compound & space group & case & functional & remark & result & expt. \\
\hline
BaSbCl & Cc & +0.5% uniaxial strain along [010] & DFT (PBE) & - & elastic strain energy 0.024 meV per atom; uniaxial tensile stress (negative in compression) 0.041 GPa & - \\
RuCoNi & I4mm & on the lattice of FeCoNi & DFT (PBEsol) & - & N(E_F) 1.264 states/eV per atom; average Fermi velocity 3.376 10⁵ m/s; spin polarization P close to the Fermi level -4.64 %; largest single-site spin moment (m_max) 1.043 μ_B & - \\
AlInO3 & R3c & - & HSE03 & - & calculated minimum direct band gap 3.818 eV & - \\
Sr2FeNbO6 & P4/mmm & on the lattice of Sr2AlNbO6 & DFT-LDA & - & density of states within about 0.2 eV of the Fermi energy 0.293 states/eV per atom; spin polarization P close to the Fermi level -44.34 %; largest single-site spin moment (m_max) 2.557 μ_B & - \\
zincblende SiGe & - & - & optB86b-vdW & - & E_form 0.0 eV/atom & - \\
TiTaCo2Si2 & Pmn21 & - & DFT (PBEsol) & - & maximum first-shell bond length around titanium 2.874 Å & - \\
rocksalt GaAs & Fm-3m & - & DFT (PBEsol) & - & density of states within about 0.2 eV of the Fermi energy 0.577 states/eV per atom; average Fermi velocity 9.401 10⁵ m/s & - \\
Cd2STe & R3m & - & DFT-LDA & - & C44 13.02 GPa; Poisson's ratio (Hill) 0.362; speed of sound (longitudinal, polycrystalline) 3.634 km s⁻¹; polycrystalline transverse sound velocity 1.692 km s⁻¹; θ_D from the mean sound velocity 185.1 K & - \\
tetragonal PbTiO3 & P4mm & (001) biaxial strain, ε = -0.8% & DFT (PBEsol) & - & minimum optical phonon frequency ω_min at the Γ point (imaginary modes negative) 96.65 cm-1; average high-frequency dielectric constant 6.979; long-wavelength refractive index n_∞ averaged over polarisation directions 2.642; refractive index difference n_e − n_o -0.109 & unstrained PbTiO3 (P4mm): electronic permittivity = 7 (300 K); unstrained PbTiO3 (tetragonal, P4mm): refractive index = 2.75 (at 589 nm) \\
Pt2Pd3Ge2Sn3 & P3m1 & pressurized to 6 GPa & r2SCAN meta-GGA & - & a-axis lattice constant 4.023 Å; c-axis lattice parameter 13.61 Å; theoretical density 10.54 g cm⁻³; average nearest-neighbor distance 2.581 Å; d_min(Pd–first shell) 2.481 Å; maximum first-shell bond length around palladium 2.837 Å & - \\
CuNbO3 & R3c & - & DFT (PBEsol) & - & theoretical density 6.208 g cm⁻³; average nearest-neighbor distance 1.950 Å; a-axis lattice constant 5.154 Å; c-axis lattice parameter 14.27 Å; ⟨d_NN⟩ (Cu site, 6-fold coordination) 2.414 Å & - \\
CaTaSbO6 & F-43m & - & SevenNet-0+D3(BJ) (machine-learned potential) & - & E_form -2.4 eV/atom & - \\
VNbS4 & Cmmm & pressurized to 8 GPa & DFT-LDA & - & density of states within about 0.2 eV of the Fermi energy 0.602 states/eV per atom & - \\
Pd5Hg & P3m1 & +1% biaxial strain in the (11-20) plane, other dimensions held & DFT (PBE) & doubtful & density of states within about 0.4 eV of the Fermi energy 1.261 states/eV per atom & - \\
RhCo2 & C2/m & uniaxial strain ε = -2% along [010] & DFT (PBEsol) & - & density of states within about 0.2 eV of the Fermi energy 1.464 states/eV per atom; spin polarization P close to the Fermi level -18.49 %; largest single-site spin moment (m_max) 1.701 μ_B; elastic strain energy 5.038 meV per atom; uniaxial tensile stress (negative in compression) -7.096 GPa & - \\
ReSSe & P-1 & (001) biaxial strain, ε = +2% & PET-OMat-S+D3(BJ) (machine-learned potential) & - & V/N 20 Å3/atom & - \\
L21 Co2FeSi & - & - & DFT (PBE) & - & V/N 11 Å3/atom & - \\
TaRu2N3 & P-6m2 & - & PET-OMat-S (machine-learned potential) & - & E_form 0.1 eV/atom & - \\
W3Al & Immm & +1.2% uniaxial strain along [001] & DFT (PBE) & - & V/N 16 Å3/atom & - \\
Co4Cu3 & P3m1 & shear strain of +1.5% between the [1-100] and [11-20] directions & DFT (PBEsol) & - & average nearest-neighbor distance 2.423 Å; d_min(Cu–first shell) 2.454 Å; maximum first-shell bond length around copper 2.543 Å & - \\
ThPt2Si2 & P4/nmm & -1% biaxial strain in the (001) plane & r2SCAN meta-GGA & - & a-axis lattice constant 4.233 Å; c-axis lattice parameter 9.910 Å; theoretical density 12.69 g cm⁻³; average nearest-neighbor distance 2.602 Å; d_min(Th–first shell) 3.210 Å; maximum first-shell bond length around thorium 3.785 Å & unstrained ThPt2Si2 (P4/nmm): a = 4.255, c = 9.784 Å (diffraction) \\
PbSnSe3 & - & freestanding sheet, uniaxial strain of +2.4% in the sheet plane, transverse to the shortest primitive vector & rev-vdW-DF2 & doubtful & work function φ 5.9 eV & - \\
NaLi2VO3 & P42/mnm & - & PBE+U & - & largest single-site spin moment (m_max) 1.780 μ_B & - \\
Li2ZnSnSe4 & I-4 & (001) biaxial strain, ε = +1% & DFT (PBE) & - & hole effective mass (harmonic mean over directions) 0.432 m_e; elastic strain energy 0.474 meV per atom; avg. in-plane stress (+ = tension) 0.330 GPa & - \\
black As & - & - & optB86b-vdW & - & V/N 23 Å3/atom & volume = 22.43 Å³/atom (diffraction) \\
BeCe2As2Te & P-6m2 & at 1.5 GPa & DFT (PBEsol) & - & volumetric change -3.210 % & - \\
FeNiB2 & Amm2 & uniaxial strain ε = +1% along [010] & DFT (PBEsol) & - & net magnetization 0.2 μ_B/atom & - \\
BaSrTi2O6 & I4mm & shear strain of +5.4% between the [100] and [001] directions & DFT (PBEsol) & doubtful: the cells may differ in a second way, such as a distortion that only some of them made, so their differences needn't come from the stated change & hole effective mass (harmonic mean over directions) 1.216 m_e; elastic strain energy 11.58 meV per atom; σ_shear 5.801 GPa & - \\
GeZrO3 & Pnma & - & DFT (PBEsol) & - & hole effective mass (harmonic mean over directions) 1.706 m_e & - \\
W2Mo2STe7 & - & sheet, +1.5% biaxial strain in its plane & PBE+D3(BJ) & - & average nearest-neighbor distance 2.665 Å; z_max − z_min of the atomic positions 10.51 Å; d_min(S–first shell) 2.391 Å; maximum first-shell bond length around sulfur 2.407 Å & - \\
L12 ScGa3 & Pm-3m & - & DFT (PBE) & - & unscreened plasma energy averaged over polarisation directions 6.937 eV; direction-averaged resistivity scaling figure of merit (ρ_0λ) 8.820 10⁻¹⁶ Ω m² & - \\
HfTiO4 & Pc & (001) biaxial strain, ε = -1% & DFT (PBE) & - & a-axis lattice constant 4.927 Å; lattice constant b 4.935 Å; c-axis lattice parameter 5.414 Å; theoretical density 7.367 g cm⁻³; average nearest-neighbor distance 1.915 Å; d_min(O–first shell) 1.840 Å & unstrained HfTiO4 (Pbcn): density = 7.21 g/cm³ \\